hcp Cd, under an applied pressure of 4.5 GPa
functional: GGA-PBEsol
remark: doubtful: the cell may not be fully relaxed
average volume per atom: 19 Å³/atom
experimental value: Cd (P63/mmc) at ambient pressure: volume = 21.59 Å³/atom (diffraction)

TaMnRuAl (#216)
functional: DFT-LDA
DOS near E$_{F}$ (about ±0.2 eV): 0.884 states/eV per atom
average Fermi velocity: 2.415 10⁵ m/s
degree of spin polarisation around E$_{F}$: -54.82 %
maximum site-projected spin moment: 0.707 Bohr magnetons

InGa$_{4}$AlN$_{6}$ (#156), -2% uniaxial deformation along [0001]
functional: PET-MAD-S 1.6 (machine-learned potential)
elastic strain energy: 4.887 meV per atom
σ (uniaxial, tension positive): -6.575 GPa

ordered Sn$_{0.25}$Si$_{0.25}$Ge$_{0.5}$ (#156), under biaxial strain of +3% in the (0001) plane
functional: PET-OMAD-S (machine-learned potential)
lowest zone-center optical phonon frequency (negative if imaginary): 54.61 cm-1